Calculated properties

tetragonal SrMnSb2 in P4/nmm / GGA-PBEsol (remark: not the ground state) / atomic volume 26.1 Å³ per atom
rhombohedral Nb3C2 in R-3c / r2SCAN meta-GGA / atomic volume 13.0 Å³ per atom
triclinic Rb2Cd2OSe2 in P-1 / GGA-PBEsol / atomic volume 26.6 Å³ per atom
hexagonal BaAuO2 in P6_3/mmc / MACE-MPA-0 (machine-learned potential) / atomic volume 23.9 Å³ per atom
tetragonal Rh2ZnGe in P4/mmm / r2SCAN meta-GGA / atomic volume 13.6 Å³ per atom
hexagonal Mg3RuPd2In3 in P-62m / r2SCAN meta-GGA / atomic volume 18.5 Å³ per atom
orthorhombic NaCuF3 in Pnma / HSE06 hybrid DFT / atomic volume 12.0 Å³ per atom
Au2PdSn in I-4m2 / GGA-PBEsol / atomic volume 17.4 Å³ per atom
β-HfMo2O8 in C2/c / HSE06 hybrid DFT / atomic volume 12.9 Å³ per atom
rhombohedral K5LiSbAs in R3m / WC / atomic volume 34.8 Å³ per atom
cubic Ba2AuCu in Fm-3m / r2SCAN meta-GGA / atomic volume 30.9 Å³ per atom
triclinic Cu3NiV4O14 in P1 / MACE-MPA-0 (machine-learned potential) / atomic volume 14.1 Å³ per atom
tetragonal Mg3SnSe4 in I-42m / r²SCAN+D3(BJ) / atomic volume 28.6 Å³ per atom
monoclinic WMoO6 in Pm / r²SCAN+rVV10 / atomic volume 12.3 Å³ per atom
Ba4MgAgSn4 in Cm / GGA-PBEsol / atomic volume 33.1 Å³ per atom
orthorhombic Fe3Al2B2 in Cmmm / GGA-PBEsol / atomic volume 9.6 Å³ per atom
tetragonal CeCoGeH in P4/nmm / GGA-PBEsol / atomic volume 14.1 Å³ per atom [experiment: volume 15.78 Å³/atom (diffraction)]
rhombohedral Ti3ZnN in R-3m / r2SCAN meta-GGA / atomic volume 13.6 Å³ per atom
tetragonal BaIrRhB2 in I-4m2 / SevenNet-l3i5 (machine-learned potential) / atomic volume 18.0 Å³ per atom
tetragonal Y4Cd2MgZnAs4O4 in I-42m / r²SCAN+D3(BJ)-ATM / atomic volume 18.1 Å³ per atom
monoclinic La4Pd4Zn3Sn in Pm / PET-MAD-S 1.6 (machine-learned potential) / atomic volume 22.3 Å³ per atom
Ti2Ru3Al in P4/mmm / GGA-PBEsol / atomic volume 13.8 Å³ per atom
monoclinic HfTiPd4O12 in C2/m / r2SCAN meta-GGA / atomic volume 10.8 Å³ per atom
tetragonal IrPdCo2Si2 in P4mm / r²SCAN+rVV10 / atomic volume 12.3 Å³ per atom